With PBEsol, we obtain for InB3N3P in Amm2, no. 38 (external pressure of 2 GPa) an a-axis lattice constant of 2.593 angstrom, a cell parameter along the b axis of 7.692 angstrom, a length of lattice vector c of 10.96 angstrom, a volumetric mass density of 3.348 g/cm^3, a mean nearest-neighbour (NN) spacing of 1.560 angstrom and a shortest In–neighbor distance in the first coordination shell of 2.202 angstrom.
Calculations on MoPO5 in C2/c (at 4 GPa) with r2SCAN yield an a-axis lattice constant of 7.419 angstrom, a cell parameter along the b axis of 6.953 angstrom, a length of lattice vector c of 7.266 angstrom, a volumetric mass density of 4.248 g/cm^3 and a mean nearest-neighbour (NN) spacing of 1.623 angstrom. As measured, MoPO5 (P4/n) at ambient pressure has a density of 4.06 g/cm³ (single crystal, directly measured density).
Calculations on Y5CsS8 in C2/m, no. 12 (ε_biax = -1.2% in the (001) plane) with r2SCAN yield an a-axis lattice constant of 20.15 angstrom, a cell parameter along the b axis of 3.952 angstrom, a length of lattice vector c of 9.801 angstrom, a volumetric mass density of 3.656 g/cm^3, a mean nearest-neighbour (NN) spacing of 2.746 angstrom and a shortest Cs–neighbor distance in the first coordination shell of 3.694 angstrom.
With r2SCAN, we obtain for AlInB2P4 in P3m1, no. 156 (ε_biax = -1.5% in the (0001) plane) an a-axis lattice constant of 3.525 angstrom, a length of lattice vector c of 12.32 angstrom, a volumetric mass density of 3.599 g/cm^3, a mean nearest-neighbour (NN) spacing of 2.119 angstrom, a shortest B–neighbor distance in the first coordination shell of 1.956 angstrom and a maximum first-shell bond length around boron of 2.130 angstrom.
With HSE06, we obtain for CsK2RhO2 in I4/mmm (+3% biaxial strain in the (001) plane) an a-axis lattice constant of 5.549 angstrom, a length of lattice vector c of 9.738 angstrom, a volumetric mass density of 3.832 g/cm^3, a mean nearest-neighbour (NN) spacing of 2.380 angstrom, a shortest Cs–neighbor distance in the first coordination shell of 2.993 angstrom and a maximum first-shell bond length around cesium of 2.993 angstrom.
Calculations on Bi2AgS3Cl in P21/m, no. 11 (ε_biax = -1% in the (001) plane) with PBEsol yield an a-axis lattice constant of 7.566 angstrom, a cell parameter along the b axis of 3.928 angstrom, a length of lattice vector c of 10.81 angstrom, a volumetric mass density of 6.978 g/cm^3, a mean nearest-neighbour (NN) spacing of 2.702 angstrom and a shortest Bi–neighbor distance in the first coordination shell of 2.609 angstrom. When Bi2AgS3Cl (P21/m) is measured, a = 7.765, b = 3.999, c = 10.829 Å (X-ray diffraction, on the paper's own axes).
With HSE06+D3, we obtain for C4H6N2Te2Ge in Pmmn (at 1 GPa) an a-axis lattice constant of 7.792 angstrom, a cell parameter along the b axis of 10.62 angstrom, a length of lattice vector c of 5.570 angstrom, a volumetric mass density of 2.953 g/cm^3 and a mean nearest-neighbour (NN) spacing of 1.278 angstrom.
Calculations on ReCl6 in P-31m (+2% biaxial strain in the (0001) plane) with r2SCAN+rVV10 yield an a-axis lattice constant of 6.039 angstrom, a length of lattice vector c of 5.411 angstrom, a volumetric mass density of 3.876 g/cm^3, a mean nearest-neighbour (NN) spacing of 2.286 angstrom, a shortest Re–neighbor distance in the first coordination shell of 2.286 angstrom and a maximum first-shell bond length around rhenium of 2.286 angstrom.
With HSE06, we obtain for WIn3Sc3O12 in R3, no. 146 an a-axis lattice constant of 9.390 angstrom, a length of lattice vector c of 8.853 angstrom, a volumetric mass density of 6.302 g/cm^3 and a mean nearest-neighbour (NN) spacing of 2.003 angstrom.
With r2SCAN, we obtain for Au3Pd3V2 in Fmmm, no. 69 an a-axis lattice constant of 7.848 angstrom, a cell parameter along the b axis of 7.980 angstrom, a length of lattice vector c of 8.112 angstrom, a volumetric mass density of 13.23 g/cm^3 and a mean nearest-neighbour (NN) spacing of 2.798 angstrom.
With r2SCAN, we obtain for Nb3B4 in Immm, no. 71 (ε_biax = +1% in the (100) plane) an a-axis lattice constant of 3.129 angstrom, a cell parameter along the b axis of 3.335 angstrom, a length of lattice vector c of 14.24 angstrom, a volumetric mass density of 7.197 g/cm^3, a mean nearest-neighbour (NN) spacing of 2.083 angstrom and a shortest B–neighbor distance in the first coordination shell of 1.833 angstrom. When Nb3B4 (Immm) is measured, a = 3.137, b = 3.305, c = 14.82 Å (diffraction, on the paper's own axes). When unstrained Nb3B4 (Immm) is measured, the density is 7.3 g/cm³.
With r2SCAN, we obtain for Al2PdIr2MnTi2 in P-4m2, no. 115 an a-axis lattice constant of 4.248 angstrom, a length of lattice vector c of 6.165 angstrom, a volumetric mass density of 10.38 g/cm^3 and a mean nearest-neighbour (NN) spacing of 2.598 angstrom.